## InAlSe2 [I-42d], at 2 GPa
GLLB-SC results
hole mass (harmonic mean over directions): 0.447 m_e

## Ti2CuAl [Pmmm], +1.5% biaxial strain in the (001) plane
PET-OMat-S (machine-learned potential) results
energy relative to the unstrained cell: 4.388 meV/atom
mean in-plane stress, positive in tension: 3.141 GPa

## trigonal ordered W<sub>0.5</sub>Mo<sub>0.5</sub>Se<sub>0.5</sub>Te<sub>1.5</sub> [P3m1]
SCAN+rVV10 results
volume: 24.0 Å³/atom

## orthorhombic BCo [Pnma]
mBEEF results
volume: 7.4 Å³/atom
expt.: volume 7.86 Å³/atom (diffraction)

## orthorhombic ordered CuGeS<sub>0.5</sub>Se<sub>1.5</sub> [Cmmm]
r2SCAN-L results
density of states within about 0.2 eV of the Fermi level: 0.521 states/eV per atom

## tetragonal Co<sub>3</sub>Ni<sub>2</sub>Pt<sub>6</sub>Rh [I4/mmm]
PBEsol+SOC results
density of states within about 0.4 eV of the Fermi level: 1.345 states/eV per atom
largest spin moment on one atom: 1.811 μB
largest orbital moment on one atom, in size: 0.092 μB

## Ag3Co3Al [R3m], no spin
v2-sregTM results
density of states within about 0.2 eV of the Fermi level: 1.264 states/eV per atom

## orthorhombic Al<sub>2</sub>GaInN<sub>3</sub>P [Imm2]
HSE06 results
remark: doubtful: it includes the strain energy of another functional's geometry
energy relative to the Cm order: 7.164 meV/atom

## Y2Pt6B [Fm-3m]
PBEsol results
energy of formation: -0.98 eV/atom

## trigonal IrMoO<sub>6</sub>Ru [P-3m1], under 6 GPa
PBEsol+DMFT results
largest lasting moment of a d shell in the paramagnet: 1.837 μB
largest instantaneous moment of a d shell: 2.172 μB

## TiSn3S8 [R-3m], -1% biaxial strain in the (11-20) plane
MACE-MPA-0 (machine-learned potential) results
energy relative to the unstrained cell: 1.446 meV/atom
mean in-plane stress, positive in tension: -1.024 GPa

## tetragonal ordered In<sub>0.25</sub>Ga<sub>0.75</sub>P [P-4m2], in the unit cell of InAl<sub>3</sub>P<sub>4</sub>
r2SCAN+rVV10 results
hole mass (harmonic mean over directions): 0.228 m_e

## hexagonal Ge<sub>2</sub>Mn<sub>3</sub>Pb [P6/mmm]
PBEsol results
net moment: 0.95 μB/atom

## CoNiGe2Si2 [R3m], +2% biaxial strain in the (0001) plane
PBEsol results
density of states within about 0.2 eV of the Fermi level: 0.254 states/eV per atom
energy relative to the unstrained cell: 8.854 meV/atom
mean in-plane stress, positive in tension: 5.117 GPa

## CrPt4CoP [P4/mmm]
PBEsol results
remark: doubtful
density of states within about 0.2 eV of the Fermi level: 1.127 states/eV per atom
spin polarisation near the Fermi level: 87.43 %
largest spin moment on one atom: 2.567 μB

## monoclinic BaO<sub>8</sub>Sb<sub>2</sub>Si [C2/m], in the unit cell of BaSiP<sub>2</sub>O<sub>8</sub>
HSE06+BSE results
refractive index at 589 nm with excitons: 2.065

## trigonal BiHfLaO<sub>6</sub> [P312]
r2SCAN results
density: 7.607 g/cm³
lattice constant a: 5.516 Å
lattice constant c: 5.156 Å
mean distance from the Bi site to its 6 nearest neighbours: 2.111 Å

## TiAl3-type Pd3In [I4/mmm], -1.5% uniaxial strain along [100]
AM05 results
density of states within about 0.2 eV of the Fermi level: 0.444 states/eV per atom
mean Fermi velocity: 5.979 10⁵ m/s

## Ti3MoC4 [I4/mmm]
AM05 results
density of states within about 0.2 eV of the Fermi level: 0.300 states/eV per atom

## hexagonal Ge<sub>2</sub>Pd<sub>6</sub>Sc [P-62m]
r2SCAN-L results
volume: 15.8 Å³/atom

## orthorhombic ordered Cd<sub>2</sub>Mg<sub>0.5</sub>Hg<sub>0.5</sub>BeTe<sub>4</sub> [Imm2], strained +2.4% in shear between [001] and [010]
PBEsol results
mean electron mass: 0.09 m_e

## rhombohedral O<sub>8</sub>Pt<sub>3</sub> [R-3], ε<sub>biax</sub> = +2% in the (0001) plane
r2SCAN results
strain normal to the (0001) plane: -1.183 %

## rhombohedral MoN<sub>3</sub>TaW [R3], +0.75% [0001] uniaxial strain
r2SCAN results
lattice constant a: 4.960 Å
lattice constant c: 17.48 Å
density: 13.45 g/cm³
mean distance to the nearest neighbour: 2.190 Å
shortest distance from N to its first shell of neighbours: 2.184 Å
longest distance from N to its first shell of neighbours: 2.225 Å

## rhombohedral Ag<sub>3</sub>Cs<sub>3</sub>P<sub>2</sub> [R-3m]
HSE06 results
calculated band gap: 2.14 eV

## La2PdAuAg4 [P1], P1 order with 33% unlike pairs
HSE06 results
density of states within about 0.4 eV of the Fermi level: 0.332 states/eV per atom

## rhombohedral Ir<sub>2</sub>MnSn<sub>4</sub> [R-3m], in the unit cell of MnIr<sub>2</sub>Al<sub>4</sub>
r2SCAN results
elastic constant C33: 553.2 GPa
elastic constant C44: 86.29 GPa
Poisson's ratio (Hill average): 0.392
longitudinal speed of sound in a polycrystal: 5.959 km/s
transverse speed of sound in a polycrystal: 2.509 km/s
elastic Debye temperature: 343.2 K

## tetragonal Ca<sub>3</sub>Fe<sub>2</sub>O<sub>9</sub>Ru [P4/mmm]
SevenNet-0 (machine-learned potential) results
remark: without LO-TO splitting
top optical phonon: 620 cm-1

## trigonal OTi<sub>6</sub> [P-31m], -1% [0001] uniaxial strain
MGGAC results
density of states within about 0.2 eV of the Fermi level: 0.598 states/eV per atom

## layered CrLiO<sub>2</sub>, collinear AFM, moments changing sign from one (0001) plane to the next
PBEsol+U results
net moment: 0.00 μB/atom

## orthorhombic Cr<sub>2</sub>InMo<sub>3</sub>V<sub>6</sub> [Immm]
r2SCAN results
volume: 14.0 Å³/atom

## rhombohedral ordered Sn<sub>0.75</sub>Ge<sub>0.25</sub>Se [R3m]
SCAN results
remark: doubtful: it includes the strain energy of another functional's geometry
energy of formation: -0.30 eV/atom

## tetragonal Pd<sub>2</sub>PtV<sub>3</sub> [P4/mmm], +2.4% strain along the [110] axis, no transverse cell relaxation
PBEsol results
calculated band gap: 0.00 eV